{"formula": "Sc3AlN4", "sg": "Cmmm", "xc": "LDA", "remark": "doubtful: it includes the strain energy of another functional's geometry", "ΔEf [eV atom⁻¹]": -2.09}
{"formula": "NiSiN2", "sg": "P3m1", "case": "shear strain of +3% between the [11-20] and [0001] directions", "xc": "GGA-PBE", "remark": "doubtful: it includes the strain energy of another functional's geometry", "strain energy [meV/atom]": 1.787}
{"formula": "TaCr5N6", "sg": "Cm", "case": "FM", "xc": "GGA-PBE", "density of electronic states g(E) within roughly 0.4 eV on either side of the Fermi level [states/eV per atom]": 0.638, "spin polarization near EF [%]": 4.56, "largest atomic spin magnetic moment [Bohr magnetons]": 0.591}
{"formula": "ZnSbBiO", "sg": "P4/nmm", "case": "at 3 GPa", "xc": "GGA-PBEsol", "density of electronic states g(E) within roughly 0.2 eV on either side of the Fermi level [states/eV per atom]": 0.279}
{"formula": "sulvanite-type copper tantalum sulfide", "xc": "r2SCAN+D3(BJ)-ATM", "ΔEf [eV atom⁻¹]": -0.76}
{"formula": "La2FeAlO6", "sg": "Fm-3m", "case": "at 6 GPa", "xc": "GGA-PBEsol", "remark": "doubtful: the cells may be in different spin or electronic states, so their differences needn't come from the stated change", "lattice parameter a [Å]": 7.555, "crystallographic density Dx [g/cm³]": 7.034, "average distance from each atom to its closest neighbor [Å]": 2.026, "shortest bond length from La to its first coordination sphere [Å]": 2.671, "largest La–ligand distance in the first coordination shell [Å]": 2.671, "volume change [%]": -4.658}
{"formula": "alpha-cristobalite silicon(IV) oxide", "sg": "P41212", "xc": "non-SCC DFTB (tight binding)", "cell volume per atom [Å³ per atom]": 13.5, "measured": "volume = 14.40 Å³/atom (338 K, diffraction)"}
{"formula": "CdSnSi2O7", "sg": "C2", "xc": "GGA-PBE", "calculated VBM–CBM gap [eV]": 2.64}
{"formula": "MgCdW2O8", "sg": "P2", "case": "+1.2% [001] uniaxial strain", "xc": "PET-MAD-S 1.6+D3(BJ) (machine-learned potential)", "cell volume per atom [Å³ per atom]": 11.7}
{"formula": "Nb5Si3", "sg": "P63/mcm", "case": "-3% biaxial strain in the (11-20) plane", "xc": "PET-MAD-S 1.6 (machine-learned potential)", "cell volume per atom [Å³ per atom]": 15.6, "measured": "unstrained Nb5Si3 (I4/mcm): volume = 16.03 Å³/atom (diffraction)"}
{"formula": "BiFeO3 (bismuth iron oxide)", "sg": "R3m", "case": "at 8 GPa", "xc": "GGA-PBEsol", "lattice parameter a [Å]": 5.322, "unit-cell parameter c [Å]": 6.657, "crystallographic density Dx [g/cm³]": 9.545, "average distance from each atom to its closest neighbor [Å]": 1.963, "shortest bond length from Bi to its first coordination sphere [Å]": 2.303, "largest Bi–ligand distance in the first coordination shell [Å]": 2.303, "measured": "BiFeO3 (R3c) at ambient pressure: density = 8.37 g/cm³"}
{"formula": "Dy7Co4InGe12", "sg": "P4/m", "xc": "GGA-PBE", "remark": "4f levels left out", "calculated band gap on the k-point mesh, which may exceed the true gap (0 if below 0.1 eV) [eV]": 0.00}
{"formula": "BaO (baria)", "sg": "P4/nmm", "case": "using the PbO cell parameters", "xc": "HSE", "calculated VBM–CBM gap [eV]": 3.60, "measured": "unstrained BaO (Fm-3m): band gap = 3.95 eV"}
{"formula": "Sn2Ge3Te5", "sg": "Cm", "case": "(001)-plane biaxial strain: +1.6%", "xc": "GGA-PBE", "strain energy [meV/atom]": 0.431, "avg. in-plane stress (+ = tension) [GPa]": 0.299}
{"formula": "Ag2Ga2SSe3", "sg": "P3m1", "case": "on the lattice of In2Ga2SSe3", "xc": "PBE+D3(BJ)", "average distance from each atom to its closest neighbor [Å]": 2.495, "mean distance d_avg of the 4 nearest atoms from the Ag site [Å]": 2.521}
{"formula": "CaAl2ZrO6", "sg": "I-42m", "xc": "GGA-PBE", "calculated VBM–CBM gap [eV]": 2.75}